Computed values

Compound	Space group	Case	Method	V/N [Å³ per atom]	measured
C10H8N2S2	P21/c	at 6 GPa	HSE06+D3	8.6	C10H8N2S2 (P21/c) at ambient pressure: volume 10.94 Å³/atom (153 K, diffraction)